{"compound": "monoclinic CdBa2B2O6", "space_group": "C2/m", "system": "uniaxial strain ∥ [010]: +1%", "method": "N12", "direction-averaged optical dielectric constant": 3.425, "long-wavelength refractive index n∞ averaged over polarisation directions": 1.851}
{"compound": "tetragonal Fe2Pb2OS2F2", "space_group": "I4/mmm", "system": "at a pressure of 6 GPa", "method": "PBEsol", "remark": "without LO-TO splitting", "ω_max(Γ) [cm⁻¹]": 580}
{"compound": "tetragonal FeMnSe2", "space_group": "P-4m2", "method": "LDA", "N(E) within ~0.2 eV of EF [states/eV per atom]": 0.860, "average vF [10⁵ m/s]": 2.487, "DOS spin polarization near EF [%]": 5.94, "max. atomic spin moment ms [μ_B]": 1.804}
{"compound": "monoclinic SnCuScS3", "space_group": "P21/m", "method": "PET-OMAD-S (machine-learned potential)", "heat of formation [eV per atom]": -1.06}
{"compound": "hexagonal Zn3Pt2La", "space_group": "P6/mmm", "method": "PET-MAD-S 1.6 (machine-learned potential)", "stiffness matrix element C44 [GPa]": 56.20, "polycrystalline Poisson's ratio ν (Hill average)": 0.315, "polycrystalline longitudinal sound velocity [km s⁻¹]": 4.070, "transverse sound velocity vt of the polycrystalline aggregate [km s⁻¹]": 2.115, "θD from the mean sound velocity [K]": 268.4}
{"compound": "tetragonal FeCu2Br4", "space_group": "I-42m", "method": "MACE-MPA-0 (machine-learned potential)", "Hill-averaged shear modulus GH [GPa]": 9.16, "isotropic Young's modulus in the Voigt–Reuss–Hill (VRH) scheme [GPa]": 23.22, "maximum phonon frequency at Γ (simulation cell) [cm⁻¹]": 205.1, "polycrystalline Poisson's ratio ν (Hill average)": 0.268, "polycrystalline longitudinal sound velocity [km s⁻¹]": 2.550, "transverse sound velocity vt of the polycrystalline aggregate [km s⁻¹]": 1.436}
{"compound": "tetragonal Ca2SbH", "space_group": "P4/nmm", "method": "HSE12", "computed Eg [eV]": 1.18}
{"compound": "tetragonal GaCs2Cl5", "space_group": "I4mm", "method": "PBEsol", "Hill-averaged shear modulus GH [GPa]": 4.91, "isotropic Young's modulus in the Voigt–Reuss–Hill (VRH) scheme [GPa]": 12.81, "stiffness matrix element C11 [GPa]": 16.14, "stiffness matrix element C12 [GPa]": 6.88, "stiffness matrix element C13 [GPa]": 8.98}
{"compound": "trigonal Pt2Zr3", "space_group": "P-3m1", "method": "HSE06", "N(E) within ~0.2 eV of EF [states/eV per atom]": 0.767}
{"compound": "hexagonal CuCNS", "space_group": "P63mc", "system": "biaxially strained by +1% in the (10-10) plane, cell otherwise fixed", "method": "optPBE-vdW", "computed Eg [eV]": 2.15, "experiment": "unstrained CuCNS (P63mc): band gap = 3.6 eV"}
{"compound": "TiSi3C4", "space_group": "P3m1", "system": "at 5 GPa", "method": "r2SCAN", "volume [Å3/atom]": 10.8}
{"compound": "tetragonal VTaSi2P2", "space_group": "P4mm", "method": "LAK", "N(E) within ~0.4 eV of EF [states/eV per atom]": 0.215}